Crystal, Space group, System, Functional, Result, expt.
CdCl₂, R3̄m, -, DFT (LDA), mean atomic volume 23 Å^3/atom, volume = 24.94 Å³/atom (diffraction)
VTaC₂, P6₃mc, -, PET-MAD-S 1.6 (machine-learned potential), E_form -0.2 eV atom⁻¹, -
CdPb₂Br₆, P3m1, -, rev-vdW-DF2, ρ 5.630 g/cm^3; average nearest-neighbor distance 2.974 Å; a-axis length 4.241 Å; cell parameter along the c axis 19.06 Å; mean Br-site bond distance (CN = 3) 2.974 Å, -
ZrHf₂S₆, C2/m, -1.5% (001) biaxial strain, revPBE, calculated minimum direct band gap 0.798 eV, -
PtSnS₄, P3̄m1, -, PBE+D3(BJ), electron effective mass m* 0.41 m_e, -
Hf₂CoAgF₁₁, C2/m, -, PBE+U, maximum site-projected spin moment 2.820 μ_B, -
AgTaS3, R3c, -, DFT-PBEsol, mean atomic volume 20 Å^3/atom, AgTaS3 (Cmc21): volume = 18.39 Å³/atom (diffraction)
Al₃PAsSb, P3m1, uniaxial strain ∥ [112̄0]: -1%, GW (G₀W₀@PBE), calculated minimum direct band gap 1.099 eV, -
InAlO3, C2/m, -, MACE-MPA-0+D3(BJ) (machine-learned potential), frequency of the lowest Γ-point optical mode (negative values denote imaginary frequencies) 74.40 1/cm, -
Al₄Ni₃Ag₃La₂, Amm2, -, DFT-PBE, ρ 6.667 g/cm^3; average nearest-neighbor distance 2.644 Å; a-axis length 8.610 Å; b-axis length 5.408 Å; cell parameter along the c axis 9.473 Å; avg. 1NN shell distance (Ni site) 2.663 Å, -
ordered W₀.₅Mo₀.₅O₃, P4mm, -, PW91, frequency of the lowest Γ-point optical mode (negative values denote imaginary frequencies) -697.5 1/cm, -
AlGa₅N₆, R3, -, r2SCAN+D3(BJ), hole conductivity effective mass (directional harmonic mean) 0.497 m_e, -